Calculated properties

| formula | symmetry | case | expt. | functional | remark | electron effective mass [m0] |
|---|---|---|---|---|---|---|
| InGaZnO4 | No. 160 | ε_[11-20] = -0.5%, uniaxial | unstrained InGaZnO4 (R-3m): electron mass 0.2 m_e (Seebeck coefficient against carrier density) | PBE+D3(BJ) | - | 0.18 |
| ordered Sn0.25Si0.75O2 | No. 42 | - | - | PBE | - | 0.87 |
| ScAlB2N4 | No. 6 | - | - | PBE | doubtful | 1.78 |
| Zn2SSe | P3m1 | +1.5% biaxial strain in the (0001) plane | - | PBEsol | - | 0.14 |
| YScInN3 | No. 164 | (0001)-plane biaxial strain: +3% | - | PBE | - | 0.33 |
| KLaTi2O6 | No. 123 | [100]–[001] shear strain: +2.4% | - | TPSS | - | 0.61 |
| CsRbGe2Cl6 | No. 6 | under uniaxial strain of +1.6% in the [100] direction, other dimensions fixed | - | revPBE+D3(BJ) | - | 1.40 |
| ordered In0.25Ga0.75P | No. 8 | - | - | GLLB-SC | - | 0.16 |
| Na6Te2O8FCl | Fm-3m | - | - | PBE+D4 | - | 0.59 |
| ordered Mg0.25Zn0.75O | No. 156 | - | - | PBE+D4 | - | 0.20 |
| ordered Sn0.2Si0.8C | No. 8 | - | - | PBEsol | - | 0.29 |
| ordered Ge2.5Si0.5N4 | No. 166 | ε_[1-100] = -2.4%, uniaxial | - | rSCAN | - | 0.36 |
| γ-CuBr | - | - | electron mass 0.21 m_e (quoted handbook value) | r²SCAN | - | 0.19 |
| La2GeSiO7 | Cm | - | - | r²SCAN | - | 0.55 |
| PbAl2S4 | Cccm | +1% biaxial strain in the (001) plane | - | PBEsol | - | 0.52 |
| Zn2Ga3AlO8 | No. 166 | +1.5% biaxial strain parallel to (0001), zero out-of-plane strain | - | PBE | - | 0.25 |
| ScNbO4 | No. 65 | (010)-plane biaxial strain: +1.2% | - | PBEsol | - | 0.82 |
| cubic perovskite BaTiO3 | - | (001)-plane biaxial strain: +2% | unstrained BaTiO3 (phase not stated): electron mass 10 m_e (smallest effective mass, slightly oxygen-deficient) | PBE | - | 0.63 |
| PbMg2SeTe2 | No. 44 | ε_[010] = -1%, uniaxial | - | SCAN | - | 0.57 |
| Mg2ZnO3 | No. 164 | (11-20)-plane biaxial strain: -0.5% | - | SCAN | - | 0.33 |
| orthorhombic tridymite (SiO2) | C2221 | +0.5% uniaxial strain along [100] | SiO2 (amorphous): electron mass 0.5 m_e (film, tunnelling effective mass, thermally grown thin oxide, Fowler-Nordheim tunnelling) | PBEsol | - | 0.55 |
| CdInAlO4 | No. 160 | (11-20)-plane biaxial strain: -0.8% | - | revPBE+D3 | - | 0.24 |
| Zr3GeO8 | No. 12 | - | - | PBE | - | 0.62 |
| KScTi2O6 | No. 121 | - | - | PBEsol | - | 1.27 |
| InGaO3 | No. 148 | (0001)-plane biaxial strain: -0.8% | - | PBEsol | - | 0.19 |
| Sn2ScTaO6 | No. 225 | under an applied pressure of 20 GPa | - | LAK | - | 0.27 |
| Ti3SiO8 | No. 10 | (001)-plane biaxial strain: -3.6% | - | PBE | doubtful | 1.03 |
| Sr2ScTaO6 | No. 38 | [001]–[100] shear strain: +3.6% | - | PBEsol | doubtful: the cell may not be fully relaxed | 0.44 |
| alpha-BeSO4 | - | - | - | TPSS | - | 0.62 |
| Ca2SbH | No. 187 | under an applied pressure of 6 GPa | - | r²SCAN | - | 1.07 |
| ordered Sc0.25Al0.75N | No. 156 | - | - | TPSS | - | 0.97 |
| HfSiO4 | No. 166 | - | - | LDA | - | 0.65 |